- GaRh7 [#225]: GFN1-xTB (tight binding) (remark: without LO-TO splitting) highest-frequency Γ mode without LO–TO splitting 256 cm^-1
- K2H6GeO6 [#148]: DFT-PBEsol (remark: without LO-TO splitting) highest-frequency Γ mode without LO–TO splitting 3280 cm^-1
- HgCd2Mg2Te5 [#160]: DFT-r2SCAN (remark: without LO-TO splitting) highest-frequency Γ mode without LO–TO splitting 272 cm^-1
- tetragonal BaO2 [I4/mmm], +2.4% shear strain between [001] and [110]: DFT-PBEsol (remark: without LO-TO splitting) highest-frequency Γ mode without LO–TO splitting 917 cm^-1 [lab value: unstrained BaO2 (I4/mmm): highest zone-centre phonon = 843 cm⁻¹ (powder, Raman)]
- CuBiO4 [#65], -0.5% biaxial strain in the (001) plane: DFT-PBEsol (remark: without LO-TO splitting) highest-frequency Γ mode without LO–TO splitting 598 cm^-1
- HgW8 [#139], +1.2% uniaxial strain along [001]: DFT-r2SCAN (remark: without LO-TO splitting) highest-frequency Γ mode without LO–TO splitting 213 cm^-1
- LiHgBiF6 [P3]: DFT-PBEsol (remark: without LO-TO splitting) highest-frequency Γ mode without LO–TO splitting 405 cm^-1
- Ni6Te3Se [#146]: DFT-PBEsol (remark: without LO-TO splitting) highest-frequency Γ mode without LO–TO splitting 277 cm^-1
- NaS [#2]: DFT-r2SCAN (remark: without LO-TO splitting) highest-frequency Γ mode without LO–TO splitting 464 cm^-1 [lab value: NaS (P63/mmc): highest zone-centre phonon = 450 cm⁻¹ (powder, Raman)]
- Ir3CoSb4Se4 [#146], on the lattice of CoIr3Sb4Te4: SevenNet-0 (machine-learned potential) (remark: without LO-TO splitting) highest-frequency Γ mode without LO–TO splitting 158 cm^-1
- Na2SiS3 [#36], on the lattice of Ag2SiS3: DFT-r2SCAN (remark: without LO-TO splitting) highest-frequency Γ mode without LO–TO splitting 647 cm^-1
- Al2Se2ClBr [#8]: HSE06+D3 (remark: without LO-TO splitting) highest-frequency Γ mode without LO–TO splitting 556 cm^-1
- Ti3O [R-3c]: DFT-r2SCAN (remark: without LO-TO splitting) highest-frequency Γ mode without LO–TO splitting 538 cm^-1
- Pt2Si [#139], +2% uniaxial strain along [001]: DFT-PBEsol (remark: without LO-TO splitting) highest-frequency Γ mode without LO–TO splitting 336 cm^-1
- 2H-WS2 [#194]: BEEF-vdW (remark: without LO-TO splitting) highest-frequency Γ mode without LO–TO splitting 426 cm^-1 [lab value: highest zone-centre phonon = 438 cm⁻¹ (at 300 K, by infrared reflectance, on a pressed pellet)]
- Zn2Cd4Se5Te [#156]: PET-OMat-S (machine-learned potential) (remark: without LO-TO splitting) highest-frequency Γ mode without LO–TO splitting 208 cm^-1